Calculated properties

O6 Pb2 Sb1 Sc1 (P4/mmm), at 8 GPa | CHGNet 0.3.0 (machine-learned potential) | volume 13.2 Å³/atom
O6 Ru1 Sn1 Sr2 (C2/m), uniaxial [001] strain of +2% | SevenNet-l3i5 (machine-learned potential) | volume 13.3 Å³/atom
Cd1 O5 Sn2 (Cmcm) | GGA-PBEsol | volume 14.5 Å³/atom
Mo1 N2 Zr1 (P-3m1), uniaxial [1-100] strain of -2% | DFT-LDA | volume 10.6 Å³/atom
Pb2 Se5 Sn8 Te5 (Cm) | PET-MAD-S 1.6 (machine-learned potential) | volume 30.8 Å³/atom
LaRu3Si2 (P6/mmm) | PET-OMat-S (machine-learned potential) (remark: doubtful: it relaxed to a cell whose proportions differ from the given one's by over 8%) | volume 16.9 Å³/atom [experimental value: LaRu3Si2 (P63/m): volume = 16.55 Å³/atom (diffraction)]
half-Heusler NiMnSb (F-43m) | SevenNet-0 (machine-learned potential) | volume 17.3 Å³/atom [experimental value: volume = 17.23 Å³/atom (diffraction)]
AgO4I (I-42m), -1% biaxial strain in the (001) plane | vdW-DF | volume 17.6 Å³/atom [experimental value: unstrained AgO4I (I41/a): volume = 14.51 Å³/atom (diffraction)]
ScIn2GaO6 (R3), +2% uniaxial strain along [1-100] | GGA-PBEsol | volume 11.7 Å³/atom
K1 O6 Sc1 Sn2 (Amm2) | MACE-MPA-0 (machine-learned potential) | volume 13.9 Å³/atom
Au1 Cu1 Sn2 (Imm2), (010) in-plane biaxial strain of -1% | SevenNet-0 (machine-learned potential) | volume 21.4 Å³/atom
Mo2 S7 Se1 W2 (P3m1), (0001) in-plane biaxial strain of -1% | PBE+D3(BJ) | volume 17.3 Å³/atom
As1 B1 (P63/mmc) | DFT-LDA | volume 17.6 Å³/atom [experimental value: As1 B1 (F-43m): volume = 13.63 Å³/atom (diffraction)]
In4 S2 Se1 Te1 (P3m1) | DFT-LDA | volume 27.6 Å³/atom
TbYAl4 (P6/mmm), -1.2% biaxial strain in the (11-20) plane | GGA-PBEsol | volume 20.1 Å³/atom
Al3 C5 Hf3 (P63/mmc) | CHGNet 0.3.0 (machine-learned potential) | volume 12.0 Å³/atom
As2 In4 P1 Sb1 (R3m) | r2SCAN+D4 | volume 29.1 Å³/atom
TeO3 (R-3c), at 15 GPa | PBE+D3(BJ) | volume 10.9 Å³/atom [experimental value: TeO3 (R-3c) at ambient pressure: volume = 11.35 Å³/atom (diffraction)]
Ge1 Si12 Sn1 (R3m) | GFN1-xTB (tight binding) | volume 22.7 Å³/atom
GaPO4 (I-4) | MACE-MPA-0 (machine-learned potential) | volume 16.0 Å³/atom [experimental value: GaPO4 (P3121): volume = 12.74 Å³/atom (293 K, diffraction)]
Al2 Ga3 In1 Sb6 (Cm), uniaxial [010] strain of -1.6% | GGA-PBEsol | volume 29.5 Å³/atom
C2 N4 Nb3 Ta3 (Cm), at 2.5 GPa | r2SCAN meta-GGA | volume 10.7 Å³/atom
Re1 S8 Ti3 (P-6m2) | PBE+D3(BJ) | volume 17.9 Å³/atom
Al (Fm-3m), at 8 GPa | r2SCAN meta-GGA | volume 14.8 Å³/atom [experimental value: Al (Fm-3m) at ambient pressure: volume = 16.60 Å³/atom (diffraction)]
2H-SiC (P63mc) | DFT-LDA | volume 10.2 Å³/atom [experimental value: volume = 10.34 Å³/atom (diffraction)]
Ag1 Cu1 Hg1 I4 (P222), (100) in-plane biaxial strain of +2.4% | SevenNet-l3i5 (machine-learned potential) | volume 38.5 Å³/atom
As1 Nb2 P1 (Imm2), (001) in-plane biaxial strain of -0.75% | DFT-LDA | volume 15.9 Å³/atom
Na1 O3 Ta1 (R-3) | GGA-PBE | volume 13.4 Å³/atom [experimental value: Na1 O3 Ta1 (Pnma): volume = 11.74 Å³/atom (diffraction)]
WMoO6 (P4/mmm), P4/mmm order with 33% unlike pairs | r2SCAN meta-GGA | volume 13.7 Å³/atom
fcc Ti | AM05 | volume 16.8 Å³/atom [experimental value: Ti (P63/mmc): volume = 17.66 Å³/atom (diffraction)]
NaMgVO4 (Cmcm) | GGA-PBEsol | volume 11.9 Å³/atom
La1 Na1 O6 Ti2 (Amm2), (010) in-plane biaxial strain of +1.2% | SevenNet-0+D3(BJ) (machine-learned potential) | volume 11.9 Å³/atom